ZrTiWSi6 in P2, monoclinic; PET-OMAD-S (machine-learned potential); shear modulus (Hill average): 109.3 GPa; Young's modulus (Hill average): 266.0 GPa; Poisson's ratio (Hill average): 0.216; longitudinal speed of sound in a polycrystal: 6.916 km/s; transverse speed of sound in a polycrystal: 4.162 km/s; elastic Debye temperature: 563.7 K
potassium tetrafluoropalladate(II) (K2PdF4) in I4/mmm, tetragonal, ε_biax = -3% in the (001) plane, all other strains zero; GGA-PBEsol; density of states within about 0.2 eV of the Fermi level: 0.251 states/eV per atom
InGaS2, two-dimensional crystal, in-plane ε_xx = ε_yy = +2%; GGA-PBEsol; mean electron effective mass: 0.21 m_e
BYNO (Ba2YNbO6) in Fm-3m, cubic, under biaxial strain of -2% in the (111) plane; rev-vdW-DF2; volume: 15.0 Å³/atom; vs experiment: unstrained Ba2YNbO6 (Fm-3m): volume 14.99 Å³/atom (diffraction)
Cu2BrI in Pmc21, orthorhombic; GFN1-xTB (tight binding); hole mass (harmonic mean over directions): 1.508 m_e; shear modulus (Hill average): 14.27 GPa; Young's modulus (Hill average): 39.17 GPa
bcc iron in Im-3m, cubic; PW91; net magnetic moment: 2.17 μB/atom; vs experiment: saturation moment per atom 2.2 μB (bcc)
WTiO4 in Cmmm, orthorhombic, +2.4% uniaxial deformation along [001], cell otherwise fixed; GGA-PBE; mean distance to the nearest neighbour: 2.006 Å; shortest distance from O to its first shell of neighbours: 1.982 Å; longest distance from O to its first shell of neighbours: 2.047 Å
Zr2FeAu3 in R-3m; PET-OMat-S (machine-learned potential); elastic constant C44: 54.76 GPa; Poisson's ratio (Hill average): 0.375; longitudinal speed of sound in a polycrystal: 3.857 km/s; transverse speed of sound in a polycrystal: 1.727 km/s; elastic Debye temperature: 221.2 K
Al2B2SbP3 in Fmm2, orthorhombic; GGA-PBEsol; formation energy: -0.06 eV/atom
Au3AgIn in P3m1, +2% biaxial strain in the (0001) plane; LAK; density of states within about 0.2 eV of the Fermi level: 0.295 states/eV per atom
YScIn2N4 in Fmmm, +3% uniaxial strain along [010], other dimensions held; GGA-PBE; computed smallest direct gap: 1.152 eV
LiAg2FeF6 in P21/c, monoclinic; PBE+U; lattice constant a: 5.619 Å; lattice constant b: 5.652 Å; lattice constant c: 9.731 Å; β of the conventional cell: 125.2 °
anatase-type stannic oxide; optB88-vdW; mean electron effective mass: 0.18 m_e; vs experiment: SnO2 (P42/mnm): electron mass 0.3 m_e (density-of-states)
beta-Y2Si2O7 in C2/m, +1% uniaxial strain along [001]; r2SCAN meta-GGA; lattice constant a: 6.867 Å; lattice constant b: 8.955 Å; lattice constant c: 4.783 Å; density: 3.991 g/cm³; mean distance to the nearest neighbour: 1.742 Å; shortest distance from O to its first shell of neighbours: 1.624 Å; vs experiment: Y2Si2O7 (C2/m): a = 6.873, b = 8.97, c = 4.718 Å (298 K, on the paper's own axes); unstrained Y2Si2O7 (β, C2/m): density 4.02 g/cm³ (theoretical (X-ray) density)
TiPtNi2Si4 in Pm; PET-OMat-S (machine-learned potential); lowest optical phonon at the zone centre (negative if imaginary): 71.37 cm⁻¹
Mg2AsCl in R3m, rhombohedral, +2.25% uniaxial deformation along [0001], cell otherwise fixed; HSEsol; computed smallest direct gap: 0.542 eV
Cr2CN in R-3m, rhombohedral, spin-polarized, FM; r2SCAN meta-GGA; net magnetic moment: 1.17 μB/atom
LuCo4B in P6/mmm, hexagonal; GGA-PBEsol; net magnetic moment: 0.58 μB/atom; vs experiment: saturation moment per atom 0.357 μB
Rb2PtI6 in Fm-3m; GGA-PBEsol; formation energy: -0.99 eV/atom
Zr2InC MAX phase in P63/mmc, hexagonal, under biaxial strain of +1% in the (0001) plane; GGA-PBEsol; energy relative to the unstrained cell: 3.177 meV/atom; mean in-plane stress, positive in tension: 2.900 GPa
TiMoCN in R3m, rhombohedral; r2SCAN meta-GGA; density of states within about 0.2 eV of the Fermi level: 0.373 states/eV per atom; mean Fermi velocity: 5.435 10⁵ m/s
MgCdHgSe3 in P3m1, trigonal; PET-OMat-S (machine-learned potential) (remark: without LO-TO splitting); highest zone-center phonon frequency: 272 cm-1
hcp Au in P63/mmc, -0.5% biaxial strain in the (11-20) plane; EAM (force field); energy relative to the unstrained cell: 0.387 meV/atom; mean in-plane stress, positive in tension: -0.688 GPa
cobalt dioxide (CoO2), two-dimensional crystal; r2SCAN meta-GGA; net magnetic moment: 0.33 μB/atom